DFT results

ZnTl2SiP4 (I-42m, #121) by B3LYP+SOC => single-crystal elastic constant C33 98.03 GPa, single-crystal elastic constant C44 51.45 GPa, Poisson's ratio ν_H in the Hill approximation 0.241, polycrystalline longitudinal sound velocity 4.590 km/s, polycrystalline transverse sound velocity 2.681 km/s, elastic-constant Debye temperature T_D 307.6 K
Ga4BP5 (R3m) by r2SCAN+D3(BJ)-ATM => harmonic mean of the directional hole effective masses 0.235 m_e
SrAl2Te4 (Cccm) by DFT (PBEsol) => formation energy per atom -0.8 eV atom⁻¹
Zr2Al (I4/mmm), on the lattice of Ti2Al by revTPSS => mean density of states in a window of roughly ±0.2 eV centred on E_F 0.727 states/eV per atom, mean magnitude of the group velocity on the Fermi surface 4.332 10⁵ m/s
LuScIn2N4 (Cmmm, #65) by DFT (PBEsol) => elastic-constant Debye temperature T_D 533.8 K
In2S3 (Fddd, #70) by hybrid DFT (HSE06) => theoretical direct gap E_g,dir 1.956 eV [expt.: In2S3 (β, I41/amd): smallest direct gap = 2.0 eV (300 K, optical)]
Ni2SiO4 (Fd-3m) by PBEsol+DMFT => maximum dynamically screened moment of a d shell in the paramagnetic state 1.877 μB, instantaneous d-shell moment (maximum over sites) 1.909 μB
Sr2AgSn3 (Cm) by rev-vdW-DF2 => mean density of states in a window of roughly ±0.2 eV centred on E_F 0.500 states/eV per atom
CaAgAuIn (F-43m, #216) by hybrid DFT (HSE06) => volume per atom 22 Å^3/atom
LaSnSbO6 (P312, #149) by DFT (PBEsol) => zero-frequency electronic refractive index (directional average) 2.012, birefringence (n_e − n_o) -0.088
L12 Ni3Fe, -1.2% biaxial strain in the (001) plane by optB88-vdW => volume per atom 11 Å^3/atom [expt.: unstrained Ni3Fe (Pm-3m): volume = 11.14 Å³/atom (diffraction)]
CaCu2AgZn2 (P-3m1) by DFT (r2SCAN) (remark: without LO-TO splitting) => maximum zone-center phonon frequency (no LO-TO splitting) 204 cm^-1
HfZrO4 (P2/c) by DD-r2SCANH => theoretical energy band gap 6.9 eV
Cu2InAlS4 (I-42m), -4.5% uniaxial strain along [001] by PET-OMAD-S (machine-learned potential) (remark: without LO-TO splitting) => maximum zone-center phonon frequency (no LO-TO splitting) 442 cm^-1
SrCaSSe (R3m) by DFT (r2SCAN) => lowest ω_opt(Γ) (< 0 if imaginary) 120.2 cm^-1, direction-averaged optical dielectric constant 4.676, zero-frequency electronic refractive index (directional average) 2.162, birefringence (n_e − n_o) -0.001
TiW3S6Te2 (P3m1, #156) by DFT-LDA (remark: doubtful: it includes the strain energy of another functional's geometry) => formation energy per atom -0.8 eV atom⁻¹
Zr2AuGa (Cmmm, #65) by HSE03 => volume per atom 19 Å^3/atom
SrCaC2O6 (R-3, #148) by MACE-MPA-0 (machine-learned potential) => bulk elastic modulus 68 GPa
Al5P4Sb (R3m, #160) by DFT (PBEsol) => lowest ω_opt(Γ) (< 0 if imaginary) 47.17 cm^-1, orientation-averaged phonon thermal conductivity at 300 K 24.37 W/(m K), κ_lat ⊥ c at 300 K 32.40 W/(m K), isotropic average of the lattice thermal conductivity tensor at 300 K in the absence of isotopic disorder 24.50 W/(m K)
CaHOF (R3m), +0.8% biaxial strain in the (0001) plane by DFT (r2SCAN) => static ε_r 5
Mg2InGa (P4/mmm) by r2SCAN+rVV10 (remark: doubtful) => mean magnitude of the group velocity on the Fermi surface 11.06 10⁵ m/s
Na3In2GaO6 (P-31m), -1% uniaxial strain along [0001] by DFT (PBEsol) (remark: without LO-TO splitting) => maximum zone-center phonon frequency (no LO-TO splitting) 510 cm^-1
CdI2-type SnSe2, +3% biaxial strain in the (0001) plane by rev-vdW-DF2 => theoretical energy band gap 0.0 eV [expt.: unstrained SnSe2 (P-3m1): band gap = 1.03 eV]
NbMo2Al (Ama2, #40), on the lattice of WMo2Al by DFT (r2SCAN) => electron-phonon coupling constant λ 0.665, 300 K electron mean free path 2.394 nm